With PET-OMat-S (machine-learned potential), we obtain for CaF2-type cobalt disilicide a V/N of 12.8 Å^3/atom. When it is measured, the volume is 12.87 Å³/atom (diffraction).
With GGA-PBE, we obtain for tetragonal ordered AuCl0.5Br0.5 (#109) (under biaxial strain of -2.4% in the (001) plane) a V/N of 29.4 Å^3/atom.
Calculations on trigonal TaWMo2Se8 (#156) (under biaxial strain of -1% in the (0001) plane) with GFN1-xTB (tight binding) yield a V/N of 19.0 Å^3/atom.
Calculations on Ni2AuSn (P4/mmm) (+2.4% biaxial strain in the (001) plane) with DFT-LDA yield a V/N of 14.0 Å^3/atom.
With GGA-PBEsol, we obtain for Heusler MnCo2Si (Fm-3m) (at 5 GPa) a V/N of 10.5 Å^3/atom. As measured, MnCo2Si (Fm-3m) at ambient pressure has a volume of 11.09 Å³/atom (diffraction).
Calculations on zinc-blende ZnS (F-43m) with PBE+D3 yield a V/N of 19.6 Å^3/atom. In the lab, it shows a volume of 19.78 Å³/atom (diffraction).
With r²SCAN, we obtain for trigonal ordered PbGe0.5Sn0.5 (#156) (P = 2 GPa) a V/N of 33.4 Å^3/atom.
With PET-MAD-S 1.6 (machine-learned potential), we obtain for hexagonal TiSiC2 (#186) a V/N of 11.7 Å^3/atom.
With PW91, we obtain for rock-salt indium nitride (#225) a V/N of 13.0 Å^3/atom. When InN (P63mc) is measured, the volume is 15.39 Å³/atom (diffraction).
Calculations on V11CoB8 (P2/m) with GGA-PBE yield a V/N of 9.8 Å^3/atom.
With MACE-MPA-0 (machine-learned potential), we obtain for trigonal ordered HgS0.5Se0.5 (#156) (under biaxial strain of -2.4% in the (0001) plane) a V/N of 28.2 Å^3/atom.
With GFN1-xTB (tight binding), we obtain for rhombohedral ordered Si2.5Sn0.5C2 (#160) (P = 20 GPa) a V/N of 11.5 Å^3/atom.
With rev-vdW-DF2, we obtain for tetragonal SnZn3Te4 (#123) a V/N of 26.7 Å^3/atom.
With GGA-PBE, we obtain for NiCuAl2 (P4/mmm) (+3% uniaxial strain along [001]) a V/N of 12.7 Å^3/atom.
With PET-OMAD-S (machine-learned potential), we obtain for D023 ZrAl3 (I4/mmm) (at 7.5 GPa) a V/N of 15.9 Å^3/atom. Measurements on ZrAl3 (I4/mmm) at ambient pressure find a volume of 17.26 Å³/atom (diffraction).
With GGA-PBEsol, we obtain for cubic La4ZnAs4O (#215) (under biaxial strain of -3% in the (001) plane) a V/N of 23.6 Å^3/atom.
With GGA-PBE, we obtain for trigonal ordered Sc0.5In0.5N (#156) a V/N of 15.3 Å^3/atom.
With GGA-PBEsol, we obtain for hexagonal CuFe (#187) (under biaxial strain of -3% in the (10-10) plane) a V/N of 10.9 Å^3/atom.
With GGA-PBE, we obtain for monoclinic Cu4SiCO6 (#5) (P = 2 GPa) a V/N of 14.2 Å^3/atom.
Calculations on cubic strontium titanate (under biaxial strain of -2% in the (001) plane) with DFT-LDA yield a V/N of 11.2 Å^3/atom. When unstrained SrTiO3 (Pm-3m) is measured, the volume is 11.91 Å³/atom (diffraction).
With PET-OMAD-S (machine-learned potential), we obtain for tetragonal lanthanum copper oxyselenide (#129) (under biaxial strain of -2% in the (001) plane) a V/N of 17.3 Å^3/atom. In experiments on unstrained LaCuOSe (P4/nmm), the volume is 18.19 Å³/atom (diffraction).
With MACE-MPA-0 (machine-learned potential), we obtain for orthorhombic Ta2VNbO10 (#38) (P = 20 GPa) a V/N of 13.8 Å^3/atom.
Calculations on hexagonal CrMoCN (#187) with PET-MAD-S 1.6 (machine-learned potential) yield a V/N of 9.3 Å^3/atom.
Calculations on monoclinic HfWO5 (#6) (under biaxial strain of +2% in the (001) plane) with GGA-PBEsol yield a V/N of 14.0 Å^3/atom.